Calculated properties

Formula & Symmetry & Case & Functional & Remark & Result & expt. \\
\hline
SrZnPF & P4/nmm & - & r²SCAN+rVV10 & - & formation energy -2.15 eV/atom & - \\
arsenopyrite FeAsS & - & - & r²SCAN+rVV10 & - & average volume per atom 14.1 Å3/atom & volume = 14.62 Å³/atom (diffraction) \\
Cd$_4$ZnS$_5$(11$\bar{2}$3) & R3m & - & DFT-r2SCAN & - & surface energy per unit area 0.55 J m⁻² & - \\
Ba$_7$Sr$_8$CuO$_{16}$(10$\bar{1}$) & C2/m & - & DFT-r2SCAN & may be polar & surface energy per unit area 0.45 J m⁻² & - \\
Rh$_{16}$Pt$_7$Cu & Cm & - & DFT-r2SCAN & - & ρ 15.09 g/cm³; E$_{hull}$ (compound itself excluded from the hull) 28 meV/atom; crystal binding energy relative to isolated atoms 5.46 eV/atom; electronic density of states at the Fermi level N(E$_F$) 1.50 per eV per atom & - \\
Fe$_4$Co$_5$(110) & I4/mmm & - & DFT-r2SCAN & - & vacuum work function 4.92 eV & - \\
Sr$_6$NbO$_8$ & Fm$\bar{3}$m & - & DFT-r2SCAN & - & bulk elastic modulus 94 GPa & - \\
KPrMo$_2$O$_8$(100) & I$\bar{4}$ & - & DFT-r2SCAN & - & surface energy per unit area 0.82 J m⁻² & - \\
SrZnZr$_7$O$_{16}$ & P1 & - & r²SCAN0 & - & high-frequency dielectric constant 4.02; lowest Γ-point optical vibrational wavenumber 91 cm^-1; max. Gamma-point phonon frequency (incl. LO/TO splitting) 838 cm^-1 & - \\
UMoC2 & Pnma & (111) surface & DFT-PBEsol & - & surface energy per unit area 2.71 J m⁻² & - \\
CaHf(PO$_4$)$_2$ & C2/m & - & DFT-r2SCAN & - & calculated energy band gap 4.97 eV & - \\
zinc-blende SnC & - & - & r²SCAN+rVV10 & - & formation energy 0.71 eV/atom & - \\